Computed values

According to SCAN, PbZnS2 (space group No. 156) has a calculated smallest direct gap of 1.813 eV. According to GW (G₀W₀@PBEsol), ordered Cd0.25Zn0.75S (space group No. 215) has a calculated smallest direct gap of 2.703 eV. Experimentally, Cd0.25Zn0.75S (alloy, P63mc) has a band gap of 3.2 eV (film, optical absorption). According to r²SCAN, Ga2Te3 (space group No. 9) has a calculated smallest direct gap of 0.928 eV. At the r2SCAN+rVV10 level, TiSSe (space group No. 160) (remark: doubtful: the gap is so narrow that the bands may be crossed or inverted) shows a calculated smallest direct gap of 0.994 eV. At the GGA-PBE level, cubic perovskite BaTiO3 (under biaxial strain of +0.8% in the (001) plane) shows a calculated smallest direct gap of 1.847 eV. Measurements on unstrained BaTiO3 (Pm-3m) find a band gap of 3.41 eV (thermal gap from high-temperature equilibrium conductivity (above 600 C), conductivity minimum vs PO2). At the HSE06@PBE level, K2TaSbO6 (space group P4/mmm) (+1% uniaxial strain along [110]) shows a calculated smallest direct gap of 3.027 eV. At the HSE03 level, AlNbO4 (space group No. 30) (-2.25% biaxial (100) strain at constant perpendicular cell length) shows a calculated smallest direct gap of 4.694 eV. According to GW (G₀W₀@PBEsol), AlInGa2S6 (space group No. 146) (-1.5% uniaxial deformation along [11-20]) has a calculated smallest direct gap of 2.141 eV.